* ordered Ru3Ge0.5Sn0.5 (space group R-3m, rhombohedral): DFT-LDA theoretical energy gap 0.00 eV
* ScYSi2O7 (space group C2, monoclinic): RPBE hole effective mass mh* harmonically averaged over directions 2.527 m0
* Al2TiLi3O6 (space group C2/m, monoclinic): PET-OMat-S (machine-learned potential) mean atomic volume 8.8 Å³/atom
* TaHf2S5Se (space group Cm, monoclinic), biaxial ε∥ = +1.5%, (001) plane: DFT-LDA N(E) within ~0.2 eV of EF 0.310 states/eV per atom
* Nb2HfPb3O9 (space group Cmmm, orthorhombic), biaxial ε∥ = -1%, (001) plane: r²SCAN theoretical energy gap 0.00 eV
* CrTiHf2N4 (space group P2/m, monoclinic), biaxial ε∥ = +1.5%, (100) plane: GGA-PBEsol theoretical energy gap 0.00 eV
* Ba2BiTaSe6 (space group Fm-3m): GGA-PBE theoretical energy gap 0.53 eV
* MoGeSi (space group I4mm, tetragonal): DFT-LDA E_form -0.39 eV per atom
* ScLiN2Br2 (space group P21/c, monoclinic): PET-MAD-S 1.6 (machine-learned potential) mean atomic volume 23.6 Å³/atom
* ordered SrSn0.5Ge0.5F4 (space group P4mm, tetragonal): DFT-LDA (remark: doubtful: it includes the strain energy of another functional's geometry) E_form -3.38 eV per atom
* Al2ZnSiO6 (space group P-3m1, trigonal): DFT-LDA hole effective mass mh* harmonically averaged over directions 1.366 m0
* Ni3PtSiGe3 (space group Pm, monoclinic), biaxial ε∥ = +1.6%, (001) plane: PET-OMat-S (machine-learned potential) mean atomic volume 14.3 Å³/atom
* ordered Ni3Ge0.5Si0.5 (space group P4/mmm, tetragonal), +2% [001] uniaxial strain: PET-OMat-S (machine-learned potential) mean atomic volume 11.1 Å³/atom
* MoIrO5 (space group Amm2, orthorhombic), biaxial ε∥ = +1.6%, (001) plane: GGA-PBEsol N(E) within ~0.2 eV of EF 0.292 states/eV per atom, E_strain 10.63 meV atom⁻¹, average in-plane stress (tensile positive) 8.303 GPa
* CuAlTe2 (space group P3m1), +1% biaxial strain in the (0001) plane: GGA-PBEsol length of lattice vector a 4.278 angstrom, lattice parameter c 6.925 angstrom, D_calc 5.230 g/cm^3, ⟨dNN⟩ 2.562 angstrom, shortest Te–X distance (X in the first shell) 2.534 angstrom, longest Te bond length in the first coordination shell 2.737 angstrom; vs experiment: unstrained CuAlTe2 (chalcopyrite, I-42d): density 5.47 g/cm³ (298 K)
* AlTaZrC (space group P3m1, trigonal): MACE-MPA-0 (machine-learned potential) E_form -0.61 eV per atom
* CdSnF6 (space group R-3), +4.5% biaxial strain in the (0001) plane: DFT-LDA (remark: doubtful: it relaxed to a cell whose proportions differ from the given one's by over 8%) mean atomic volume 13.9 Å³/atom; vs experiment: unstrained CdSnF6 (R-3): volume 15.06 Å³/atom (diffraction)
* PbBaAsI (space group Pmm2, orthorhombic): GGA-PBE (remark: doubtful: the gap is so narrow that the bands may be crossed or inverted) theoretical energy gap 0.13 eV
* V2BiYO8 (space group I-4m2, tetragonal), biaxial ε∥ = +3%, (110) plane: HSE theoretical energy gap 3.97 eV; vs experiment: unstrained Bi0.5Y0.5VO4 (alloy, I41/amd): band gap 2.7 eV (diffuse reflectance onset)
* 2H-tungsten ditelluride: PBE0@PBE theoretical direct band gap 2.173 eV
* ordered Ga0.5Al0.5Sb (space group Pmc21, orthorhombic): DFT-LDA average electron effective mass 0.13 m0
* CrN (space group I4/mmm): PET-OMat-S (machine-learned potential) bulk modulus K 197 GPa; vs experiment: CrN (Pnma): bulk modulus 262 GPa (powder, 295 K, synchrotron XRD in a diamond-anvil cell)
* Sr2SO (space group P4/mmm, tetragonal): r²SCAN (remark: doubtful) theoretical energy gap 2.59 eV
* Si3C2 (space group Imm2, orthorhombic): GFN1-xTB (tight binding) mean atomic volume 13.5 Å³/atom
* Ga9Cr5Y2 (space group I4/mmm, tetragonal): GGA-PBE length of lattice vector a 6.209 angstrom, lattice parameter c 13.50 angstrom
* titanium (Ti) (space group Im-3m, cubic): LDA+SOC N(E) within ~0.2 eV of EF 2.287 states/eV per atom, average vF 3.003 10⁵ m/s
* Pb2Si3C5 (space group R3m): GGA-PBE average electron effective mass 0.30 m0
* tantalum (Ta) (space group Fm-3m, cubic): GGA-PBEsol D_calc 16.49 g/cm^3, ⟨dNN⟩ 2.954 angstrom, length of lattice vector a 4.177 angstrom, shortest Ta–X distance (X any atom) 2.954 angstrom; vs experiment: Ta (Im-3m): density 16.6 g/cm³ (bulk)
* Zn3Bi2 (space group Pn-3m): DFT-LDA (remark: without LO-TO splitting) ω_max(Γ) 151 cm-1
* Ti2ZrBa3O9 (space group P4/mmm, tetragonal), (001) in-plane biaxial strain of +1%, no out-of-plane cell relaxation: GGA-PBE theoretical direct band gap 1.947 eV
* 4H-SiC (space group P63mc), +4.5% biaxial strain in the (0001) plane: GGA-PBE length of lattice vector a 3.233 angstrom, lattice parameter c 10.05 angstrom, D_calc 2.927 g/cm^3, ⟨dNN⟩ 1.908 angstrom, shortest Si–X distance (X in the first shell) 1.904 angstrom, longest Si bond length in the first coordination shell 1.964 angstrom; vs experiment: unstrained SiC (4H, P63mc): a = 3.073, c = 10.053 Å (300 K, X-ray diffraction), density 3.21 g/cm³
* O3-sodium cobalt oxide, +1% [1-100] uniaxial strain: GGA-PBEsol (remark: doubtful) average electron effective mass 1.08 m0